Computed values

r²SCAN+rVV10 predicts that rhombohedral K7US6 (space group No. 146) has a heat of formation of -1.43 eV per atom.
r²SCAN+U predicts that rhombohedral PbMn(SeO4)2 (space group No. 155) has a heat of formation of -1.16 eV per atom.
r²SCAN+rVV10 predicts that rhombohedral Rb2HgZrCl6 (space group No. 148) has a heat of formation of -2.01 eV per atom.
r²SCAN predicts that tetragonal YNiBi2 (space group No. 129) has a heat of formation of -0.50 eV per atom.
r²SCAN predicts that NaNb10O18 (space group P21/c) has a heat of formation of -2.68 eV per atom.
r²SCAN predicts that rhombohedral MgHf3Ir4 (space group No. 166) has a heat of formation of -0.93 eV per atom.
r²SCAN+rVV10 gives monoclinic Cs5Tc2N6 (space group No. 15) a heat of formation of -0.39 eV per atom.
r²SCAN predicts that orthorhombic Ca3Mg4Pd4 (space group No. 71) has a heat of formation of -0.57 eV per atom.
r²SCAN predicts that CaZrTaIr2 (space group I-4m2) has a heat of formation of -0.69 eV per atom.
Experimentally, HfNi3 (P63/mmc) has a formation enthalpy of -200 kJ/mol. r²SCAN predicts that β-HfNi3 has a heat of formation of -0.50 eV per atom.
r²SCAN predicts that monoclinic Cs3RbZn2Ge2 (space group No. 6) has a heat of formation of -0.19 eV per atom.
r²SCAN+rVV10 gives rhombohedral Y8Bi3SbTe4 (space group No. 166) a heat of formation of -1.41 eV per atom.
r²SCAN gives orthorhombic Hf3Cu4Ga4 (space group No. 71) a heat of formation of -0.41 eV per atom.
As measured, LaZn (Pm-3m) has a formation enthalpy of -0.3109 eV/atom (powder, 298 K, solution calorimetry in liquid tin). r²SCAN predicts that orthorhombic LaZn (space group No. 51) has a heat of formation of -0.33 eV per atom.
r²SCAN gives tetragonal Sc3MnRu2 (space group No. 123) a heat of formation of -0.47 eV per atom.
r²SCAN gives Ba2HfTiS6 (space group R-3m) a heat of formation of -2.01 eV per atom.
Measurements on Bi2O3 (monoclinic, P21/c) find a formation enthalpy of -574 kJ/mol (298 K). r²SCAN predicts that Bi2O3 (space group Fdd2) has a heat of formation of -1.13 eV per atom.
r²SCAN predicts that tetragonal Hf2TiNbO (space group No. 123) has a heat of formation of -1.11 eV per atom.
r²SCAN predicts that monoclinic Ag2TaV2Se6 (space group No. 12) has a heat of formation of -0.71 eV per atom.
r²SCAN predicts that tetragonal Mg2In8Al (space group No. 123) has a heat of formation of -0.01 eV per atom.
r²SCAN predicts that triclinic Ge14Si15P3 (space group No. 1) has a heat of formation of 0.06 eV per atom.
r²SCAN gives AgCu2F4 (space group C2/c) a heat of formation of -1.44 eV per atom.
r²SCAN+U predicts that monoclinic MnFe3(PO4)4 (space group No. 6) has a heat of formation of -2.23 eV per atom.
r²SCAN predicts that tetragonal LaZn2Al2 (space group No. 129) has a heat of formation of -0.48 eV per atom.
r²SCAN gives Ti6Co2Zn (space group Immm) a heat of formation of -0.13 eV per atom.
r²SCAN+rVV10 gives triclinic C6H3CsN2O6 (space group No. 2) a heat of formation of -0.47 eV per atom.
r²SCAN+U predicts that triclinic V9Sb7O32 (space group No. 2) has a heat of formation of -2.14 eV per atom.
r²SCAN predicts that Na6Mg2(CO3)4(SO4) (space group Fd-3) has a heat of formation of -2.02 eV per atom.
r²SCAN gives orthorhombic EuAg (space group No. 62) a heat of formation of -0.30 eV per atom.
r²SCAN gives Y2ScB6 (space group Pbam) a heat of formation of -0.63 eV per atom.
r²SCAN+rVV10 gives C17H12I2N2O2 (space group C2) a heat of formation of -0.05 eV per atom.
r²SCAN+rVV10 predicts that monoclinic LiTlSnBr4 (space group No. 11) has a heat of formation of -1.08 eV per atom.